Simulation summary

Crystal; Space group; Functional; Result; experiment
Al3IrSc2; R-3m; r2SCAN meta-GGA; "wavelength (dip in reflectance) 650 nm; reflectance (dip in reflectance) 55 %"; -
LuPb2; I4/mmm; r2SCAN meta-GGA; "permittivity at 633 nm (ε1) -17; permittivity at 633 nm (ε2) 22"; -
Ca2Pd2Au15; R-3m; r2SCAN meta-GGA; "electrons per atom (filled shells, Pd 4d) 9.6; band centre from the Fermi level (filled shells, Pd 4d) -1.84 eV; electrons per atom (filled shells, Au 5d) 9.8; band centre from the Fermi level (filled shells, Au 5d) -4.41 eV"; -
Cs3Pa2UAs6; C2/m; r²SCAN+rVV10 shifted to the HSE06 gap; "calculated onset above band gap 0.33 eV; onset of direct absorption at 10 per μm 1.95 eV; direct absorption at 589 nm 32 per μm; efficiency of an ideal solar cell 0.5 μm thick by direct absorption 23.9 %"; -
rhombohedral perovskite GaLaO3; -; GW (G0W0@r²SCAN); "calculated least direct gap 6.02 eV; quasiparticle weight at valence top 0.78; quasiparticle weight at conduction bottom 0.83; calculated band gap with spin-orbit coupling 5.91 eV; calculated least direct gap with spin-orbit coupling 6.01 eV"; GaLaO3 (Pnma): band gap 4.4 eV
CoGa2LaZn; P4/mmm; r2SCAN meta-GGA; "electrons per atom (filled shells, La 5d) 2.5; band centre from the Fermi level (filled shells, La 5d) -2.49 eV; electrons per atom (filled shells, La 4f) 0.1; band centre from the Fermi level (filled shells, La 4f) -1.93 eV; electrons per atom (filled shells, Co 3d) 8.0; band centre from the Fermi level (filled shells, Co 3d) -2.31 eV"; -
Mg7Sc6; R-3m; r2SCAN meta-GGA; formation energy 0.04 eV per atom; -
Cl5LaNaTl; C2/c; r²SCAN+rVV10; "electrons per atom (filled shells, Tl 6s) 2.0; band centre from the valence band top (filled shells, Tl 6s) -2.67 eV; electrons per atom (filled shells, Tl 6p) 0.7; electrons per atom (filled shells, La 5d) 1.5; electrons per atom (filled shells, La 4f) 0.2; band centre from the valence band top (filled shells, La 4f) -1.14 eV"; -